Formula, Space group, System, Functional, Remark, Result, lab value
CsF2, I4/mmm, "neutral Cs interstitial, 30-atom cell", r2SCAN+D4, -, net μ_spin per cell 1 Bohr magnetons; maximum local spin moment 0.472 Bohr magnetons, -
IrPTe, "P2₁3, cubic", -, HISS, -, me* 0.56 m_e, -
AuScBaTe₃, "Cmcm, orthorhombic", -, HSE06, -, me* 0.67 m_e, -
Zr₅C₄O, "C2/m, monoclinic", "silicon at the carbon position (SiC) (site 1 of 2), 1 out of 12", BEEF-vdW, -, density of states within about 0.4 eV of the Fermi energy 0.302 states/eV per atom, -
FePdOTe, "P4/nmm, tetragonal", -, r2SCAN, doubtful: it relaxed to a cell whose proportions differ from the given one's by over 8%, net magnetization 1.09 μB per atom, -
Al₂Ag₂Co, "R3m, rhombohedral", -, HSE06, doubtful: it includes the strain energy of another functional's geometry, enthalpy of formation -0.02 eV per atom, -
CaB₂GeO₆, "R-3, rhombohedral", "lead at the germanium position (PbGe), 1 out of 4", LDA, doubtful: it includes the strain energy of another functional's geometry, substitutional energy 3.20 eV, -
ferroelectric RbH₂PO₄, -, "neutral hydrogen vacancy (VH), 32 atoms per supercell", r2SCAN, -, "avg. 1NN radial relaxation around the defect (+ outward, − inward) 0.075 Å; displacement d_max of the most displaced host atom 0.104 Å", -
AgGaTe2, I-42d, "Li substituting for Ag, 1 in 8", r2SCAN, -, substitutional energy -1.63 eV, -
ZrSc₂S₃, "P6₃/mmc, hexagonal", "neutral zirconium vacancy (VZr), 36 atoms per supercell", HSE06, -, density of states within about 0.4 eV of the Fermi energy 0.386 states/eV per atom, -
InCuSeS, "Cc, monoclinic", -, PBEsol+U, -, calculated band gap Eg 0.22 eV, "InCuSeS (alloy, I-42d): band gap 1.2 eV"
Al₂In₄P₅As, "Pmm2, orthorhombic", "gallium at the aluminum position (GaAl) (site 1 of 2), 1 out of 4", r2SCAN, -, unit-cell edge length a 4.087 Å; unit cell dimension b 4.088 Å; unit cell dimension c 17.42 Å; average distance from the impurity site to the 4 nearest atoms 2.416 Å; per-atom volume change ΔV/V0 0.020 %, -
Zr3Pd4Sb4, I-42m, "neutral Zr vacancy (site 1 of 2), 33-atom cell, from the pure elements", HSE06, doubtful: it includes the strain energy of another functional's geometry, formation energy E_f 4.67 eV, -
Zn₂Ni₆N, -, "(111) surface slab, ~12 Å thick, indexed on the ordered crystal's axes, outermost Ni replaced by Co", r2SCAN, -, calculated band gap Eg 0.00 eV, -
MnBi₂Pd₃O₈, "P-1, triclinic", "cadmium at the bismuth position (CdBi), 1 out of 4", r2SCAN, -, substitutional energy 0.15 eV, -
In₆P₂As₃Sb, "P1, triclinic", -, HSE06, -, calculated energy gap between occupied and unoccupied states 0.115 eV, -